Computed values

With GGA-PBE, we obtain for CsCl-type ScRu a mean atomic volume of 16.6 Å^3/atom. In experiments on ScRu (Pm-3m), the volume is 16.43 Å³/atom (diffraction).
Calculations on B20 CoSi (P213, cubic) with vdW-DF2 yield a formation energy per atom of -0.21 eV per atom. Experiment gives it a formation enthalpy of -24 kcal/mol (FeSi type).